Computed values

Formula & Space group & Case & Functional & Remark & Mean atomic volume [A^3/atom] & expt. \\
\hline
half-Heusler copper manganese antimonide & - & - & optB86b-vdW & not the ground state & 18.3 & - \\
SC16 GaAs & Pa-3 & - & PBEsol+D3(BJ) & - & 20.1 & GaAs (F-43m): volume = 22.59 Å³/atom (diffraction) \\
SrFe$_2$OS$_2$ & Pmmn & - & DFT (PBEsol) & - & 18.1 & - \\
HfNb$_7$C$_2$N$_6$ & Pmm2 & -2.4% biaxial strain in the (100) plane & DFT (PBE) & - & 10.6 & - \\
InAlZnO$_4$ & R3m & - & DFT (PBEsol) & - & 11.2 & - \\
In$_2$AlP$_3$ & P$\bar{3}$m1 & P3m1 order with 17% unlike pairs & GFN1-xTB (tight binding) & - & 19.1 & - \\
InVTe4 & P21/m & spins ferromagnetic & PBE+D3(BJ) & - & 26.8 & - \\
B$_5$NP$_4$ & Cm & -3% uniaxial strain along [010] & GFN1-xTB (tight binding) & - & 10.4 & - \\
τ-manganese aluminum & P4/mmm & - & DFT (PBEsol) & - & 12.7 & - \\
filled skutterudite LaFe$_4$P$_{12}$ & - & -1.6% uniaxial strain along [111] & DFT (PBE) & - & 14.1 & unstrained LaFe4P12 (Im-3): volume = 14.13 Å³/atom (diffraction) \\
Pt$_3$NiGe$_2$Si$_2$ & Pm & -1.2% biaxial strain in the (001) plane & DFT (PBE) & - & 15.2 & - \\
ordered Hf$_{0.5}$Zr$_{0.5}$O$_2$ & P4/mmm & - & PET-MAD-S 1.6 (machine-learned potential) & - & 10.8 & - \\
strontium gallium tantalate & I4/m & +1% biaxial strain in the (001) plane & DFT (PBE) & - & 12.8 & unstrained Sr2GaTaO6 (I4/m): volume = 12.27 Å³/atom (298 K, diffraction) \\
TaPdGe & P4/nmm & - & DFT (PBEsol) & - & 16.5 & - \\
CdZnSSe & P3m1 & +0.75% biaxial strain in the (0001) plane & Stillinger-Weber (force field) & - & 24.0 & - \\
wurtzite indium(III) arsenide & P6$_3$mc & at 3 GPa & r2SCAN meta-GGA & - & 27.2 & InAs (F-43m) at ambient pressure: volume = 27.79 Å³/atom (diffraction) \\
BiRu$_2$AlO$_6$ & R3 & - & PET-OMat-S (machine-learned potential) & - & 11.6 & - \\
Ga2InN3 & P-3m1 & - & DFT (PBE) & - & 10.8 & - \\
AuCu$_4$Al$_5$ & Cm & - & PET-OMat-S (machine-learned potential) & - & 14.8 & - \\
Hf$_3$Zr$_2$S$_5$Te$_5$ & P3m1 & +0.5% biaxial strain in the (0001) plane & PBE+D3(BJ) & - & 25.3 & - \\
ZrTa2C3 & C2/m & - & vdW-DF-cx & - & 11.6 & - \\
LiHfZr2 & Pmm2 & - & MACE-MPA-0 (machine-learned potential) & - & 21.5 & - \\
BaMnSb$_2$ & I4/mmm & +0.5% uniaxial strain along [110] & DFT (PBEsol) & - & 29.0 & unstrained BaMnSb2 (I4/mmm): volume = 31.22 Å³/atom (diffraction) \\
AuIn4 & Ccce & - & r2SCAN meta-GGA & - & 24.9 & - \\
NiCuIn & P3m1 & - & SevenNet-0 (machine-learned potential) & - & 15.2 & - \\
In$_3$PAs$_2$ & I$\bar{4}$m2 & +1.5% biaxial strain in the (001) plane & SevenNet-l3i5 (machine-learned potential) & - & 29.0 & - \\
ordered W$_{0.5}$Mo$_{0.5}$O$_3$ & Amm2 & - & r2SCAN meta-GGA & - & 14.1 & - \\
Cd2Ni2OF6 & Fd-3m & - & PBE+U & - & 12.7 & - \\
NaCl-type barium sulphide & - & - & PW91 & - & 33.1 & volume = 32.58 Å³/atom (diffraction) \\
AuBi$_8$Sb & C222 & - & DFT (PBE) & - & 32.4 & - \\
TlInN$_2$ & P3m1 & - & DFT (PBE) & - & 17.6 & - \\
copper zinc tin sulfide & I$\bar{4}$ & +1.5% uniaxial strain along [100] & DFT (PBE) & - & 20.5 & unstrained Cu2ZnSnS4 (I-4): volume = 20.02 Å³/atom (293 K, diffraction) \\